Within DFT-r2SCAN, full-Heusler LuNi2Sn is found to have an Allen-Dynes logarithmic average frequency ω_ln calculated with the r2SCAN functional of 9.9 meV, a λ_L (clean limit) of 62 nm, a coherence length ξ of the defect-free superconductor calculated with the r2SCAN functional of 225 nm, a relative width of the superconducting gap distribution on the Fermi surface (r2SCAN functional) of 55 % and a λ⟨ω²⟩ (r2SCAN) of 81 meV². BaMgPt2O6 (P6_3/mcm, No. 193) was studied in DFT-HSE06, where its calculated min. direct gap equals 4.06 eV. Within HSEsol, Al3SiBC2 (R3m, No. 160) is found to have a formation enthalpy of -0.07 eV/atom. Within DFT-r2SCAN, CuCrO2 (R-3m, No. 166) (temperature: 300) (remark: without scattering by spins) is found to have a r2SCAN-BTE phonon thermal conductivity at 300 K, maximised over all directions of 80.26 W/m-K, a Tr(κ_L)/3 of the isotopically pure material at 300 K (BTE, r2SCAN functional) of 68.99 W/m-K, a κ_ph,a (300 K, r2SCAN BTE) of 60.08 W/m-K, a lattice thermal cond. κ_latt ∥ b (T = 300 K, r2SCAN, Boltzmann eq.) of 60.08 W/m-K and a lattice thermal conductivity along [001] at 300 K obtained by solving the BTE with r2SCAN force constants of 80.26 W/m-K. In experiments on it, the thermal conductivity is 5.5 W/(m K) (polycrystal, 300 K). Within DFT-HSE06, phenacite-type Ge3N4 is found to have a formation enthalpy of -0.09 eV/atom. Experimentally, Ge3N4 (phase not stated) has a formation enthalpy of -65.27 kJ/mol (298 K). InAlTe2ICl (P3m1) was studied in an independent-particle absorption spectrum (r2SCAN+rVV10, shifted to HSE06's gap), where its calculated absorption onset relative to the band gap equals 0.50 eV, its birefringence at a wavelength of 589 nm equals 0.161 and its real part of the complex refractive index at 589 nm equals 2.54. Within DFT-r2SCAN, Cu2HgSiSe4 (I-42m, No. 121) is found to have a mean atomic volume of 22.5 Å³ per atom. Within r2SCAN+rVV10, the (0001) surface of BiNi2Te3 (P-3m1) (no spin) is found to have a surface energy per unit area of 0.37 J/m². The (20-1) surface of HgSnS (P21/m) was studied in r2SCAN+rVV10, where its surface energy per unit area equals 0.27 J/m². A (1-20) slab of ordered Cs2TeSe1.5S0.5 (P1, No. 1) was studied in r2SCAN+rVV10, where its surface energy per unit area equals 0.32 J/m². Ba3MoN4 (P-42_1c, No. 114) was studied in DFT-r2SCAN, where its mean atomic volume equals 19.9 Å³ per atom. Ba3Al6Si2O16 (C2) (temperature: 300) was studied in DFT-HSE06, where its component of the lattice thermal conductivity tensor along c at 300 K (DFT-HSE06, BTE) equals 1.45 W/m-K.